Calculated properties

| Formula | Symmetry | System | lab value | Method | Remark | Result |
|---|---|---|---|---|---|---|
| Cr4Sb2O9 | C2/c | - | - | r2SCAN+U | - | mass density 5.50 g/cc; energy relative to the most stable decomposition products 36 meV per atom |
| orthorhombic Bi<sub>2</sub>SiO<sub>5</sub> | Cmc2<sub>1</sub>, #36 | - | - | DFT-r2SCAN | - | r2SCAN electronic dielectric constant 4.55 |
| F1 La1 S1 (10-10) | P6<sub>3</sub>/mmc, #194 | - | - | DFT-r2SCAN | - | E<sub>vac</sub> − E<sub>VBM</sub> 6.14 eV |
| Ca2 N1 | R-3m, #166 | - | - | r2SCAN+rVV10 | - | formation enthalpy -0.93 eV per atom |
| GaAl4N5 | R3m | - | - | r2SCAN+rVV10 | - | volume per atom 10.6 Å^3/atom |
| B6 Hf2 Li1 Mg1 | R3m, #160 | - | - | DFT-r2SCAN | - | magnetic moment per atom 0.00 μ_B/atom |
| Be2TeSe | Cmmm | - | - | r2SCAN+rVV10 | - | modulus of elasticity in shear 32 GPa; elastic modulus 82 GPa |
| Ba1 Pd1 Pt2 | P6<sub>3</sub>/mmc, #194 | neutral palladium monovacancy (V<sub>Pd</sub>), in the palladium-rich limit | - | DFT-r2SCAN | - | E<sub>form</sub> 0.18 eV |
| O1 Sc2 Si1 Sn1 Y2 | P4/nmm, #129 | - | - | DFT-r2SCAN | - | bulk elastic modulus 88 GPa |
| Bi1 Ca1 Mo1 Na1 O6 | P2<sub>1</sub>, #4 | - | - | DFT-r2SCAN | - | self-trapped electron level depth 2.20 eV; self-trapping energy E<sub>ST</sub> for electrons 1.06 eV; self-trapping energy E<sub>ST</sub> of an electron polaron on a metal or metalloid atom 1.06 eV |
| CsNaC14Bi6 | P6 | - | - | r2SCAN+rVV10 | - | formation enthalpy -0.04 eV per atom |
| Mn4ZnC2 | Pnma | compare: mixture | - | BEEF-vdW against the same mixture relaxed again | - | BEEF-vdW decomposition energy ΔE<sub>d</sub> (compound minus competing-phase mixture) 30 meV per atom |
| K1 Se2 Y1 | R-3m, #166 | - | - | r2SCAN+rVV10 | - | magnetic moment per atom 0.00 μ_B/atom |
| Ba1 Ge1 Zn1 | P-6m2, #187 | - | Ba1 Ge1 Zn1 (P63/mmc): volume = 27.68 Å³/atom (diffraction) | DFT-r2SCAN | - | volume per atom 27.5 Å^3/atom |
| Al1 Ge1 Pt14 (201) | P4/mmm, #123 | - | - | DFT-r2SCAN | - | surface energy σ 1.64 J/m^2 |
| Nb3Bi | P4/nmm | - | - | DFT-r2SCAN | - | bulk elastic modulus 63 GPa |
| CaMnO2 | R-3m | - | - | r2SCAN+U | - | mass density 4.30 g/cc; energy relative to the most stable decomposition products 23 meV per atom |
| L12 Fe<sub>3</sub>Ga | Pm-3m, #221 | - | - | DFT-r2SCAN | - | magnetic moment per atom 1.82 μ_B/atom |
| β-alumina-type KGa<sub>11</sub>O<sub>17</sub> | - | - | - | DFT-r2SCAN | - | modulus of elasticity in shear 59 GPa; elastic modulus 157 GPa |
| Pt2 Y1 Zr1 (010) | Amm2, #38 | - | - | DFT-r2SCAN | - | vacuum work function 3.57 eV |
| CsMgBi | Pnma | - | - | G0W0 with spin-orbit coupling | - | calculated energy band gap 0.43 eV |
| In1 Ni1 Sb2 | I-42d, #122 | - | - | HSE06+D3 | - | calculated energy band gap 0.00 eV |
| Dy2MgGeO6 | P21/c | - | - | DFT-HSE06 | 4f levels left out | calculated energy band gap 6.71 eV |
| Ga2 Hf3 In1 Se9 | P-31m, #162 | - | - | DFT-HSE06 | - | calculated energy band gap 1.02 eV |